DFT results

compound; symmetry; system; lab value; method; result
Ti5Co4Ag; P4/mmm; +1.5% uniaxial strain along [110], other dimensions held; -; r2SCAN; "average DOS within approximately ±0.2 eV of the Fermi level 0.618 states/eV per atom; DOS spin polarization near EF 56.70 %; maximum local spin moment 1.270 μ_B"
CuHf2PdTi2; Cmmm; biaxially strained by -1.2% in the (001) plane; -; PBEsol; "average DOS within approximately ±0.2 eV of the Fermi level 0.624 states/eV per atom; strain energy 2.968 meV atom⁻¹; mean in-plane normal stress in the tension-positive convention -2.220 GPa"
GaPt2Sc3; Immm; biaxially strained by -1% in the (010) plane; -; r2SCAN; "average DOS within approximately ±0.2 eV of the Fermi level 0.502 states/eV per atom; strain energy 2.140 meV atom⁻¹; mean in-plane normal stress in the tension-positive convention -1.539 GPa"
C2H8N2; P21/c; at 1 GPa; C2H8N2 (P21/c) at ambient pressure: volume = 7.19 Å³/atom (296 K, diffraction); rVV10; average volume per atom 7 Å^3/atom
As3Ga2NSb2; P3m1; -; -; r2SCAN; formation enthalpy 0.2 eV atom⁻¹
CuMg2O4Pb; Pmm2; cell parameters taken from CdPbMg2O4; -; LDA; "average DOS within approximately ±0.2 eV of the Fermi level 0.293 states/eV per atom; maximum local spin moment 0.000 μ_B"
Co4Ni4N; I4/mmm; -; -; PBEsol; magnetization M 0.8 μ_B/atom
In2O5Si; Pnma; -; -; r2SCAN; effective mass of electrons 0.33 m_e
lithium nitrate; R-3c; -; -; PBEsol; effective mass of electrons 3.72 m_e
MoS4Se2Sn2; P-3m1; -; -; rev-vdW-DF2; average DOS within approximately ±0.2 eV of the Fermi level 0.315 states/eV per atom
HfS2Se2Zr; P2/m; -; -; HSE06+D3(BJ); computed bandgap 1.2 eV
AuPd3Sc4; Pm; -; -; r2SCAN+D3(BJ)-ATM; computed bandgap 0.0 eV